DFT results

Within PBE, CuInTe$_2$ (010) [C2/m, no. 12] (6.2 Å thick) is found to have a surface formation energy of 0.32 J/m^2. BAlAsSb (11$\bar{2}$0) [R3m, no. 160] (7.8 Å thick) was studied in r2SCAN, where its electron affinity equals 4.35 eV. A neutral F vacancy (VF) in rock salt RbF [Fm$\bar{3}$m, no. 225] (periodic cell with 32 atoms) was studied in PBE, where its average outward displacement of the defect's nearest neighbors equals 0.094 Å and its largest displacement of a host atom equals 0.094 Å. CoAgCu$_2$ [Pmm2, no. 25] was studied in PBEsol, where its lattice parameter a equals 2.585 Å, its b-axis lattice constant equals 4.272 Å and its c-axis length equals 4.548 Å. Within PBEsol, CsCd$_4$As$_3$ (11$\bar{2}$0) [R$\bar{3}$m, no. 166] (4.5 Å thick) is found to have an ionization potential of 3.89 eV. Within r2SCAN, a Nb atom occupying a Hf lattice site (NbHf) (site 1 of 2) in Hf$_3$ZrO$_8$ [Amm2, no. 38] (sublattice concentration 1/6) is found to have a lattice parameter a of 3.584 Å, a b-axis lattice constant of 7.166 Å, a c-axis length of 10.36 Å, an average nearest-neighbor distance at the 4-coordinate dopant site of 2.005 Å and a per-atom volume change ΔV/V$_0$ of -0.528 %. Within LDA, Pt2CdZn [P4/mmm] is found to have a V/N of 14.9 Å³ per atom. Experiment gives it a volume of 15.22 Å³/atom (diffraction). Within PBE, Y$_2$In (10$\bar{1}$0) [P6$_3$/mmc, no. 194] (18.5 Å thick) is found to have a work function φ of 2.99 eV.